crystal  symmetry  system  experimental value  theory  remark  result
YZnNS  R-3m  -  -  PET-OMAD-S+D3(BJ) (machine-learned potential)  -  G_VRH 22.20 GPa; E_VRH 59.07 GPa; elastic stiffness constant C11 127.4 GPa; elastic stiffness constant C12 51.70 GPa; elastic stiffness constant C13 25.42 GPa; elastic stiffness constant C33 82.98 GPa
tetragonal HfCo2Cu  P4/mmm  -  -  PET-OMat-S (machine-learned potential)  -  volume 13.0 Å³/atom
orthorhombic FeIr5  Cmmm  +2.4% uniaxial strain along [100], other dimensions held  -  PBEsol+DMFT  -  maximum dynamically screened moment of a d shell in the paramagnetic state 1.559 Bohr magnetons; largest instantaneous d-electron local moment 2.326 Bohr magnetons; quasiparticle mass enhancement 1.804
K2Li2ZrSe4  C2/m  -  -  PBEsol  -  volume 23.7 Å³/atom
monoclinic NbZnI4  C2/m  on the lattice of NbCdI4  -  HSE06+D3(BJ)  -  computed electronic band gap 0.00 eV
hexagonal Mg3RuGa3Ge2  P-62m  -  -  PBEsol  without LO-TO splitting  highest optical phonon frequency at Γ 247 cm-1
Al3B2As5  Imm2  -  -  PBEsol  -  computed electronic band gap 0.58 eV
hexagonal InN  P-6m2  -  InN (P63mc): volume = 15.39 Å³/atom (diffraction)  AM05  -  volume 13.0 Å³/atom
Mo2Mn3Si  R-3m  on the lattice of Nb2Mn3Si  -  r2SCAN  without LO-TO splitting  highest optical phonon frequency at Γ 481 cm-1
tetragonal MgGeN2  I-42d  -  -  PET-OMat-S (machine-learned potential)  -  bulk modulus B0 143 GPa
V2Ta  P-3m1  on the lattice of V2W  -  PBEsol  -  (ρλ)_ab 4.830 10⁻¹⁶ Ω m²; ρλ figure of merit for c-axis transport 4.074 10⁻¹⁶ Ω m²
monoclinic Sr2Ag3In  Cm  at 3 GPa  -  PBEsol  -  volume 24.1 Å³/atom
rhombohedral CdHg3Se3Te  R3m  -  -  PET-MAD-S 1.6 (machine-learned potential)  -  formation energy per atom -0.36 eV per atom
CsRb2Ir3Te6  Cm  -  -  HSE06  -  computed electronic band gap 1.52 eV
In2ZrF6  C2/m  +2% uniaxial strain along [100]  -  r2SCAN  -  E_strain 0.815 meV/atom; uniaxial stress (tension positive) 0.679 GPa
hcp Au  P63/mmc  -  -  r2SCAN+SOC  -  N(E) within ~0.2 eV of EF 0.296 states/eV per atom
trigonal Ga2Al2PSb3  P3m1  -  -  r2SCAN  without LO-TO splitting  highest optical phonon frequency at Γ 415 cm-1
tetragonal Hg5Zn2S7  I-4m2  -  -  rev-vdW-DF2  -  formation energy per atom -0.40 eV per atom
orthorhombic Zr3SiSe  Cmcm  +2.4% biaxial strain in the (001) plane  -  vdW-DF3-opt1  -  volume 20.9 Å³/atom
tetragonal NaMgP  P4/nmm  -  -  PET-OMat-S (machine-learned potential)  -  lattice thermal conductivity (κxx + κyy + κzz)/3 at 300 K 2.060 W/m-K; κL perpendicular to c at 300 K 2.423 W/m-K; c-axis κ_lat at 300 K 1.333 W/m-K; mean κ_lat of the monoisotopic crystal at T = 300 K 2.082 W/m-K
pyrite-type SiN2  -  -2% uniaxial strain along [111]  -  r2SCAN  -  wavenumber of the lowest-lying optical phonon at the Brillouin zone centre (negative if imaginary) 422.5 cm-1; mean high-frequency relative permittivity 5.164; static refractive index n(0) averaged over directions 2.272; refractive index difference ne − no -0.026
rhombohedral CsLi2BiBr6  R-3  +1% biaxial strain in the (10-10) plane, other dimensions held  -  PBEsol  -  E_strain 0.628 meV/atom; average in-plane normal stress (+ tensile, − compressive) 0.274 GPa
monoclinic Ga4Si3GeTe4  Cm  -  -  r2SCAN+rVV10  -  formation energy per atom -0.26 eV per atom
tetragonal CsCdCl2Br  P4/mmm  -  -  r2SCAN+D4  -  volume 30.4 Å³/atom
HfV2C2N  P3m1  on the lattice of HfTi2C2N  -  PBEsol  -  ρλ figure of merit for c-axis transport 40.71 10⁻¹⁶ Ω m²
KTaO3  Pm-3m  +1% uniaxial strain along [111]  KTaO3 (Pm-3m): band gap = 3.6 eV (n-type)  DD-r2SCANH  -  computed electronic band gap 4.16 eV
tetragonal Rb2TeO2F4  I4/m  -  -  r2SCAN+D3(BJ)  -  electron effective mass 0.86 m_e
orthorhombic RuGe2  Pnnm  -  -  optPBE-vdW  -  volume 17.5 Å³/atom
tetragonal KLi2SbSe4  I-42m  -  -  r2SCAN  -  formation energy per atom -0.96 eV per atom
trigonal YTi2N3  P-3m1  -  -  PBEsol  -  volume 10.7 Å³/atom
tetragonal PbGeSe2  P4/nmm  -  -  HSEsol  -  computed Eg^dir 0.500 eV
Sc2VMoGa2  P-4m2  -  -  r2SCAN  -  N(E) within ~0.2 eV of EF 0.626 states/eV per atom; spin polarization near the Fermi level 51.52 %